DFT results

According to PBE, KNi2Se3 (space group R-3m) has a volume of 23.9 Å³/atom.

At the PBE level, SnS8 (space group I-4) shows an E_form of -0.06 eV per atom.

At the r²SCAN level, quadruple perovskite SrCu3Sn4O12 shows a volume of 11.4 Å³/atom.

At the r²SCAN+rVV10 level, Ba2PCl (space group Pnma) shows a volume of 34.1 Å³/atom. Measurements on Ba2PCl (R-3m) find a volume of 35.15 Å³/atom (diffraction).

At the r²SCAN+D4 level, Sb6O5Cl8 (space group P1) shows an E_form of -1.23 eV per atom.

According to r²SCAN+U, K4MgCr2F11 (space group P42/mmc) has a magnetic moment per atom of 0.00 μ_B/atom.

According to r²SCAN+rVV10, BaYCuTe3 (space group Cmcm) has a volume of 30.9 Å³/atom. Experimentally, it has a volume of 30.44 Å³/atom (diffraction).

At the r²SCAN level, tetragonal Mn3Ge shows a volumetric mass density of 7.12 g/cc, a cohesive energy of 3.54 eV per atom and a Fermi-level density of states of 0.548 per eV per atom.